First-principles data

Compound	Symmetry	System	Functional	Volume [Å³/atom]	observed
brannerite-type ThTi2O6	-	-	r²SCAN+rVV10	12.8	volume 12.84 Å³/atom (diffraction)
monoclinic ordered Mg0.8Hg0.2S	C2/m, No. 12	-	r²SCAN+rVV10	18.8	-
monoclinic Li3Zn2SbO6	C2/m, No. 12	-	r²SCANh	9.5	-
Sc5NbRu6	P-3m1	-	r²SCAN	16.1	-
B2 NiAl	Pm-3m	-	GGA-PBEsol	11.7	volume 11.96 Å³/atom (diffraction)
orthorhombic Mg2Ir2Ge	Immm, No. 71	-	r²SCAN	17.0	-
trirutile ZnSb2O6	-	-	HSE06	11.3	volume 11.19 Å³/atom (diffraction)
tetragonal InTe	I4/mcm, No. 140	-	HSE06+D3	29.8	InTe (Fm-3m): volume 29.22 Å³/atom (diffraction)
tetragonal LaIrAs	I4_1md, No. 109	-	r²SCAN+rVV10	21.9	-
tetragonal Ag2HgSnSe4	I-4, No. 82	-	optB86b-vdW	28.3	Ag2HgSnSe4 (Pmn21): volume 27.13 Å³/atom (diffraction)
monoclinic Fe3Co7	C2/m, No. 12	-	r²SCAN	11.2	-
hexagonal Nb5Si3B	P6_3/mcm, No. 193	-	r²SCAN	14.8	-
orthorhombic HoSnBi	Cmcm, No. 63	-	r²SCAN+rVV10	27.2	-
trigonal CdNi2F6	P-31m, No. 162	-	r²SCAN+U	12.4	-
trigonal Cs2Li2As	P-3m1, No. 164	-	rev-vdW-DF2	38.9	-
brownmillerite Sr2In2O5	Ima2, No. 46	-	HSE06	15.6	volume 15.46 Å³/atom (diffraction)
BaSrDySbO6	F-43m	-	r²SCAN	14.7	-
monoclinic In5Se5Br	P2_1/m, No. 11	without spin polarization	r²SCAN+rVV10	26.8	In5Se5Br (Pmn21): volume 26.48 Å³/atom (diffraction)
K3Sc(BO3)2	Pnnm	-	r²SCAN0	13.3	-
orthorhombic AgGaTe2	Ibam, No. 72	-	r²SCAN+rVV10	28.3	AgGaTe2 (I-42d): volume 29.51 Å³/atom (diffraction)
AgReO4	I41/a	-	r²SCAN+rVV10	13.5	volume 14.18 Å³/atom (297 K, diffraction)
monoclinic Pt3Ag4	C2/m, No. 12	-	r²SCAN	16.3	-
orthorhombic MgCu2Ga3	Immm, No. 71	-	r²SCAN	15.5	-
Rb3Ag3P2	R-3m	-	r²SCAN+rVV10	27.9	-
Bi4Se3S3	Pmc21	-	r²SCAN+rVV10	26.6	-
orthorhombic Mg2MnPd5	Pbam, No. 55	-	r²SCAN	15.2	-
monoclinic Ca3MnO4	C2/m, No. 12	-	r²SCAN+U	13.0	-
orthorhombic CuZnGa4	Pmma, No. 51	-	r²SCAN	16.1	-
cubic Sc6Ir2O	Fm-3m, No. 225	-	r²SCAN	17.6	-
chalcopyrite AgGaSe2	-	-	r²SCANh	24.8	volume 24.26 Å³/atom (diffraction)
orthorhombic Fe3Rh5	Cmmm, No. 65	-	r²SCAN	13.5	-
hexagonal YRh3	P6_3/mmc, No. 194	-	r²SCAN	17.1	-